Calculated properties

Q: What does DFT (r2SCAN) give for the point defect Zn_Al (site 1 of 2) in InGaAlAs3 (Pm, no. 6) (1 in every 4 substituted)?
A: The calculated maximum gap around the Fermi energy is 0.861 eV and the calculated ε(lowest unoccupied) − ε(highest occupied) is 0.000 eV.

Q: What does optB88-vdW give for the (101) surface of Co2B (I4/mcm) (6.4 Å film)?
A: The near-Fermi-level density of states (DOS, window half-width ≈ 0.2 eV) is 1.242 states/eV per atom, the spin polarisation of the electronic states near the Fermi level is -58.59 % and the largest on-site spin moment is 1.229 Bohr magnetons.

Q: What does DFT (PBEsol) give for the neutral point defect V_Ti in Ti3Sn (Pm-3m, no. 221) (32 atoms per supercell)?
A: The average outward breathing displacement of the defect's nearest neighbours is -0.010 Å and the maximum host-atom displacement is 0.026 Å.

Q: What does DFT (r2SCAN) give for the point defect Sn_Al (next to 8 Al and 4 Mo) in NbMoAl6 (P4/mmm, no. 123) (1 in every 24 substituted) (remark: doubtful: it includes the strain energy of another functional's geometry)?
A: The substitutional energy is 1.75 eV.

Task: estimate the r²SCAN+rVV10 result for a sheet of 3R-molybdenum ditelluride (R3m, no. 160) (1-layer).
Answer: formation energy per atom -0.22 eV per atom

Task: estimate the DFT (PBE) result for Ce3HfO8 (Pm-3m, no. 221) (remark: doubtful: the cell and its end members may not have kept one structure).
Answer: enthalpy of mixing ΔH_mix from the Fm-3m end members CeO2 and HfO2 42.13 meV per atom

Task: estimate the DFT (PBEsol) result for Zn substituting for Cu in delafossite LaCuO2 (R-3m) (1 in 8).
Answer: total magnetization of the cell 1 Bohr magnetons and largest on-site spin moment 0.115 Bohr magnetons

Task: estimate the DFT (r2SCAN) result for a (10-10)-oriented V2WC3 surface (P-62c, no. 190) (film thickness 4.3 Å).
Answer: workfunction 4.27 eV

Q: What does BLYP give for the neutral point defect H_i in NbTi3O8 (Cmmm, no. 65) (24 atoms per supercell)?
A: The near-Fermi-level density of states (DOS, window half-width ≈ 0.4 eV) is 0.411 states/eV per atom.

Q: What does WC give for the neutral point defect Nb_Al in L21 NbFe2Al (32 atoms per supercell) (remark: doubtful: the moment doesn't fit the electron count, so bands are partly filled on this k-mesh)?
A: The total magnetization of the cell is 1.772 Bohr magnetons and the largest on-site spin moment is 0.171 Bohr magnetons.

Q: What does DFT (PBEsol) give for Li4SrN2 (I41/amd, no. 141)?
A: The unit-cell parameter a is 3.782 Å, the c is 26.68 Å, the crystal density is 2.495 g/cm³, the average nearest-neighbour interatomic distance is 2.054 Å and the minimum interatomic distance is 1.894 Å.
Experimentally, it has a = 3.822, c = 27.042 Å.

Task: estimate the PW91 result for the neutral point defect Sn_Si (4-fold site) in ordered Sn0.25Si0.75O2 (Immm, no. 71) (36 atoms per supercell).
Answer: calculated maximum gap around the Fermi energy 3.166 eV and calculated ε(lowest unoccupied) − ε(highest occupied) 3.166 eV

Task: estimate the SevenNet-0+D3(BJ) (machine-learned potential) result for the point defect Sn_In in ScCu2InO4 (P-3m1, no. 164) (1-in-4 doping, with -1% equibiaxial strain parallel to (0001)).
Answer: substitutional energy 0.08 eV

Task: estimate the DFT (PBEsol) result for substitutional rubidium on the potassium site in H4K2Pt (I4/mmm, tetragonal) (1/8 substitution).
Answer: unit-cell parameter a 5.699 Å, c 7.718 Å, avg. dopant–NN distance (8 neighbors) 2.887 Å and per-atom volume change ΔV/V0 1.879 %

Q: What does HSE06@PBE give for the neutral point defect Se_S (site 2 of 2) in ordered LiInSe0.5S1.5 (C2, no. 5) (48 atoms per supercell)?
A: The calculated maximum gap around the Fermi energy is 2.959 eV and the calculated ε(lowest unoccupied) − ε(highest occupied) is 2.959 eV.

Q: What does DFT (PBEsol) give for LaAuAl3 (I4mm, no. 107)?
A: The unit-cell parameter a is 4.337 Å and the c is 10.85 Å.
Measurements on LaAuAl3 (I4mm) find a = 4.366 Å (295 K).